Compound & Symmetry & System & Theory & Remark & Result & experiment \\
\hline
HfOs intermetallic & Pm$\bar{3}$m, no. 221 & - & LDA & - & near-Fermi-level density of states (DOS, window half-width ≈ 0.2 eV) 0.189 states/eV per atom & - \\
BCLi & P6$_{3}$/mmc, no. 194 & pressure: 12 GPa & PBEsol & - & wavenumber of the lowest-lying optical phonon at the Brillouin zone centre (negative if imaginary) 211.6 cm-1; lattice thermal conductivity (κ$_{xx}$ + κ$_{yy}$ + κ$_{zz}$)/3 at room temperature 105.4 W/m·K; κ$_{L}$ perpendicular to c at room temperature 143.2 W/m·K; lattice thermal conductivity κ$_{L}$ along c at room temperature 29.74 W/m·K; isotropic average of the lattice thermal conductivity tensor at room temperature in the absence of isotopic disorder 124.7 W/m·K & - \\
vanadium molybdenum nitride (VMoN$_{2}$) & Imm2, no. 44 & - & PET-MAD-S 1.6 (machine-learned potential) & without LO-TO splitting & highest phonon wavenumber at q = 0 (without LO–TO splitting) 599 cm-1 & - \\
TiSiC2 & R3m & +1% uniaxial strain along [1-100] & PBEsol & - & mean atomic volume 11.6 A^3/atom & - \\
sodium strontium antimonide (NaSrSb) & P$\bar{6}$2m, no. 189 & - & r2SCAN & - & electron effective mass m* 0.26 mₑ & - \\
Os & P6$_{3}$/mmc, no. 194 & - & PBEsol & - & mean atomic volume 13.9 A^3/atom & volume 13.99 Å³/atom (diffraction) \\
sphalerite-type CdSe & - & -0.8% [001] uniaxial strain & PW91 & - & electron effective mass m* 0.05 mₑ & CdSe (F-43m): electron mass 0.119 m_e (film, doped, 10.5 nm, 4.2 K, cyclotron resonance) \\
indium antimonide (InSb) & - & pressure: 2 GPa & PBEsol & - & mean atomic volume 33.2 A^3/atom & InSb (F-43m) at ambient pressure: volume 34.12 Å³/atom (diffraction) \\
titanium ruthenium germanide (TiRuGe) & P4/nmm, no. 129 & - & r2SCAN & - & elastic tensor component C$_{33}$ 265.6 GPa; elastic tensor component C$_{44}$ 37.32 GPa; unscreened plasma energy averaged over polarisation directions 3.262 eV; ω$_{p}$ (basal plane) 3.405 eV; c-axis Drude plasma frequency 2.955 eV; product of resistivity and electron mean free path, averaged over directions 21.99 10⁻¹⁶ Ω m² & - \\
mercury telluride (HgTe) & F$\bar{4}$3m, no. 216 & pressure: 8 GPa & r2SCAN & - & mean atomic volume 30.9 A^3/atom & HgTe (F-43m) at ambient pressure: volume 33.50 Å³/atom (diffraction) \\
tantalum ruthenium nitride (TaRuN) & P4/nmm, no. 129 & - & PBEsol & - & elastic tensor component C$_{33}$ 466.5 GPa; elastic tensor component C$_{44}$ 144.8 GPa; polycrystalline Poisson's ratio ν (Hill average) 0.280; longitudinal wave speed c$_{L}$ in a polycrystal 6.248 km/s; v$_{t}$ (polycrystal) 3.454 km/s; θ$_{D}$ from elastic constants 503.5 K & - \\
rock-salt LaS & Fm-3m & -2.4% biaxial strain in the (001) plane & PBEsol & - & ab-plane ρ × λ 10.44 10⁻¹⁶ Ω m²; ρλ product along [001] 11.61 10⁻¹⁶ Ω m²; strain energy per atom 23.38 meV atom⁻¹; average in-plane stress (tensile positive) -6.798 GPa & - \\
Ag$_{2}$B$_{2}$CY & I4/mmm, no. 139 & - & PBEsol & - & density 7.011 g/cm³; mean nearest-neighbour distance 1.946 Å; cell length a 3.735 Å; unit-cell edge length c 11.49 Å; Ag-site bond length averaged over the 4 nearest neighbours 2.350 Å & - \\
zinc-blende AlP & F$\bar{4}$3m, no. 216 & - & GFN1-xTB (tight binding) & - & mean atomic volume 21.5 A^3/atom & - \\
lanthanum telluride (LaTe) & P6$_{3}$/mmc, no. 194 & - & rSCAN & - & mean Fermi velocity ⟨v$_{F}$⟩ 3.898 10⁵ m/s & - \\
Hf2CN & P-3m1 & - & r2SCAN & - & mean atomic volume 12.1 A^3/atom & - \\